{"formula": "Ta4C", "sg": "Pm-3m", "xc": "DFT (PBE)", "formation enthalpy [eV atom⁻¹]": -0.2}
{"formula": "4H-SiC", "xc": "DFT (PBE)", "volume [Å3/atom]": 11, "experiment": "SiC (R3m): volume = 10.36 Å³/atom (diffraction)"}
{"formula": "Pb3CdSSe3", "sg": "R3m", "case": "+2% biaxial strain in the (0001) plane, other dimensions held", "xc": "DFT (PBEsol)", "hole effective mass (harmonic mean over directions) [m₀]": 0.217, "strain energy [meV per atom]": 7.968, "average in-plane stress (tensile positive) [GPa]": 2.438}
{"formula": "Fe3Co2", "sg": "I4/mmm", "case": "biaxially strained by +2.25% in the (001) plane", "xc": "revPBE", "total magnetic moment per atom [Bohr magnetons per atom]": 2.3}
{"formula": "CaMgMo2Se8", "sg": "I-4", "xc": "DFT (PBEsol)", "crystal density [g/cm³]": 4.863, "nearest-neighbor distance averaged over all atoms [Å]": 2.417, "lattice constant a [Å]": 6.181, "c-axis lattice parameter [Å]": 15.87, "average Mo-site bond length (4 nearest neighbors) [Å]": 2.325}
{"formula": "GeSi3", "sg": "R3m", "case": "+1.5% (0001) biaxial strain, out-of-plane dimension fixed", "xc": "DFT (LDA)", "lowest zone-center optical phonon frequency (negative if imaginary) [cm-1]": 96.75}
{"formula": "In3I2Br", "sg": "P-6m2", "xc": "DFT (PBEsol)", "hole effective mass (harmonic mean over directions) [m₀]": 0.236}
{"formula": "rutile MnF2", "sg": "P42/mnm", "xc": "HSE03", "calculated band gap [eV]": 4.6, "experiment": "band gap = 9.0 eV (rutile)"}